{"formula": "Sn2GeSe3", "sg": "P3m1", "case": "+0.8% biaxial strain in the (11-20) plane", "xc": "r²SCAN", "remark": "without LO-TO splitting", "highest Γ-point phonon frequency [1/cm]": 186}
{"formula": "Bi2S3", "sg": "R-3c", "case": "+1.6% uniaxial strain along [0001], other dimensions held", "xc": "PBEsol", "remark": "without LO-TO splitting", "highest Γ-point phonon frequency [1/cm]": 278}
{"formula": "CdSbP", "sg": "I212121", "xc": "r²SCAN", "remark": "without LO-TO splitting", "highest Γ-point phonon frequency [1/cm]": 337}
{"formula": "ordered KCsS0.5Se0.5", "sg": "P4mm", "xc": "PBEsol", "remark": "without LO-TO splitting", "highest Γ-point phonon frequency [1/cm]": 196}
{"formula": "ordered MgSiP0.5Sb1.5", "sg": "C2", "xc": "r²SCAN", "remark": "without LO-TO splitting", "highest Γ-point phonon frequency [1/cm]": 430}
{"formula": "B1 strontium oxide", "case": "at 4 GPa", "xc": "PBEsol", "remark": "without LO-TO splitting", "highest Γ-point phonon frequency [1/cm]": 230, "observed": "SrO (Fm-3m) at ambient pressure: highest zone-centre phonon 227 cm⁻¹ (infrared dielectric response)"}
{"formula": "In4AlP4As", "sg": "Imm2", "xc": "r²SCAN", "remark": "without LO-TO splitting", "highest Γ-point phonon frequency [1/cm]": 395}
{"formula": "ZrMnCoGe (zirconium manganese cobalt germanide)", "sg": "F-43m", "case": "on the lattice of TiMnCoGe", "xc": "r²SCAN", "remark": "without LO-TO splitting", "highest Γ-point phonon frequency [1/cm]": 311}
{"formula": "CrZnSn2O6 (chromium zinc tin oxide)", "sg": "R3", "xc": "SevenNet-l3i5 (machine-learned potential)", "remark": "without LO-TO splitting", "highest Γ-point phonon frequency [1/cm]": 543}
{"formula": "Heusler AlCo2Nb", "case": "+4.5% shear strain between [001] and [110]", "xc": "PBEsol", "remark": "without LO-TO splitting", "highest Γ-point phonon frequency [1/cm]": 344}
{"formula": "intermetallic Au8Al", "sg": "I4/mmm", "xc": "SevenNet-l3i5 (machine-learned potential)", "remark": "without LO-TO splitting", "highest Γ-point phonon frequency [1/cm]": 156}
{"formula": "intermetallic CuZr2", "sg": "C2/m", "case": "at 5 GPa", "xc": "r²SCAN", "remark": "without LO-TO splitting", "highest Γ-point phonon frequency [1/cm]": 253}
{"formula": "MgWS4 (magnesium tungsten sulfide)", "sg": "P2/c", "case": "-4.5% biaxial strain in the (100) plane", "xc": "PBEsol", "remark": "without LO-TO splitting", "highest Γ-point phonon frequency [1/cm]": 455}
{"formula": "Cd3Hg2Zn3S8", "sg": "P3m1", "case": "at 4.5 GPa", "xc": "r²SCAN", "remark": "without LO-TO splitting", "highest Γ-point phonon frequency [1/cm]": 364}
{"formula": "germanium diselenide (GeSe2)", "sg": "I-42d", "xc": "r²SCAN", "remark": "without LO-TO splitting", "highest Γ-point phonon frequency [1/cm]": 294}
{"formula": "CaAuSb (calcium gold antimonide)", "sg": "P63mc", "case": "-1.2% uniaxial strain along [1-100]", "xc": "PBEsol", "remark": "without LO-TO splitting", "highest Γ-point phonon frequency [1/cm]": 218}
{"formula": "LaZr2Ni", "sg": "P4/mmm", "xc": "PBEsol", "remark": "without LO-TO splitting", "highest Γ-point phonon frequency [1/cm]": 168}
{"formula": "Li4RaSb2 (lithium radium antimonide)", "sg": "R-3m", "xc": "HSE06", "remark": "without LO-TO splitting", "highest Γ-point phonon frequency [1/cm]": 361}
{"formula": "intermetallic TaPd2Ni", "sg": "P4/mmm", "xc": "HSE12s", "remark": "without LO-TO splitting", "highest Γ-point phonon frequency [1/cm]": 225}
{"formula": "TaMo2", "sg": "Cmcm", "xc": "PET-OMAD-S (machine-learned potential)", "remark": "without LO-TO splitting", "highest Γ-point phonon frequency [1/cm]": 244}
{"formula": "intermetallic Nb6Cr", "sg": "C2/m", "case": "-0.5% uniaxial strain along [100]", "xc": "SevenNet-l3i5 (machine-learned potential)", "remark": "without LO-TO splitting", "highest Γ-point phonon frequency [1/cm]": 225}
{"formula": "Al2SSe2", "sg": "C2/m", "xc": "PET-OMAD-S+D3(BJ) (machine-learned potential)", "remark": "without LO-TO splitting", "highest Γ-point phonon frequency [1/cm]": 464}
{"formula": "strontium zirconate (SrZrO3)", "sg": "R3c", "xc": "PET-OMAD-S (machine-learned potential)", "remark": "without LO-TO splitting", "highest Γ-point phonon frequency [1/cm]": 779}
{"formula": "Ga2InSbAs2", "sg": "Imm2", "xc": "r²SCAN", "remark": "without LO-TO splitting", "highest Γ-point phonon frequency [1/cm]": 244}